DFT results

According to DFT (PBE), α-dirhodium trioxide (+1.5% biaxial (10-10) strain at constant perpendicular cell length) has a hole conductivity effective mass (directional harmonic mean) of 2.302 m_e, an energy relative to the unstrained structure of 6.872 meV/atom and an avg. in-plane stress (+ = tension) of 6.816 GPa.

At the DFT (PBEsol) level, cubic Ba2BiTaO6 (space group Fm-3m) shows a ρ_calc of 7.973 g/cc, an average nearest-neighbor distance of 2.229 angstrom, a lattice parameter a of 8.589 angstrom and a shortest interatomic distance involving Bi of 2.309 angstrom.

According to PBEsol+D3, NaMgF3 (space group Cmcm) (started as Cmcm) has an energy relative to the Pnma phase of 25.61 meV/atom.

According to DFT (PBEsol), platinum diarsenide (PtAs2) (space group Pnnm, No. 58) has a N(E) within ~0.2 eV of EF of 0.122 states/eV per atom.

At the DFT (PBE) level, InGa3Al2P6 (space group Pm) (+1% uniaxial strain along [010]) shows an average volume per atom of 21.8 A^3/atom.

According to GFN1-xTB (tight binding), MoWS4 (space group P-6m2, No. 187) ((0001) biaxial strain, ε = -0.5%) (remark: doubtful: it relaxed to a cell whose proportions differ from the given one's by over 8%) has a lowest q = 0 optical phonon frequency ν_opt (minus sign if imaginary) of 23.20 cm⁻¹.

According to DFT (PBE), AlTaO4 (space group Pbcn) has a lattice parameter a of 4.511 angstrom, a cell parameter along the b axis of 11.39 angstrom, a lattice parameter c of 4.805 angstrom, a ρ_calc of 7.313 g/cc and an average nearest-neighbor distance of 1.905 angstrom. As measured, it has a = 4.473, b = 11.308, c = 4.775 Å (diffraction, on the paper's own axes) and a density of 7.47 g/cm³ (alumotantite).

At the MACE-MPA-0 (machine-learned potential) level, TiW3Al2C2 (space group P-3m1, No. 164) (P-3m1 configuration, 17% heteroatomic pairs) shows a GH of 109.5 GPa, an E_Hill of 280.4 GPa, a highest phonon frequency at q = 0 for the cell used in the calculation of 606.4 cm⁻¹ and an energy relative to the P3m1 ordering of -0.353 meV/atom.

At the r2SCAN+SOC level, Zr3Mo2AlN6 (space group P3m1) (+1.5% uniaxial strain along [0001]) shows a N(E) within ~0.4 eV of EF of 0.334 states/eV per atom.

According to DFT (PBE), NaAgNb2O6 (space group R3, No. 146) has a calculated energy gap of 1.96 eV.

At the hybrid DFT (HSE06) level, Mo4SSeTe6 (space group P3m1) (-1.6% biaxial strain in the (0001) plane) shows a calculated smallest direct gap of 0.783 eV.

According to DFT (r2SCAN), Ti4NbN5 (space group C2/m) (+1% biaxial strain in the (010) plane) has an average volume per atom of 9.9 A^3/atom.

According to hybrid DFT (HSE06), Pb3Ti2SnO9 (space group Pm, No. 6) has a calculated smallest direct gap of 3.482 eV.

According to PBE+D3, Ba2HgGa2O6 (space group R-3m) has an average volume per atom of 17.8 A^3/atom.

According to DFT (PBEsol), CsTlCl2 (space group P-3m1, No. 164) has a C13 of 13.68 GPa, a C33 of 32.80 GPa, a C44 of 10.83 GPa, a polycrystalline Poisson's ratio ν (Hill average) of 0.331, a longitudinal sound speed in the polycrystalline material of 2.412 km s⁻¹ and an aggregate shear-wave velocity VS of 1.213 km s⁻¹.

According to DFT (PBEsol), PtAg3 (space group Cmmm, No. 65) (at the lattice parameters of CoAg3) has an average nearest-neighbor distance of 2.707 angstrom and an average distance from the Pt site to its 14 nearest neighbors of 2.892 angstrom.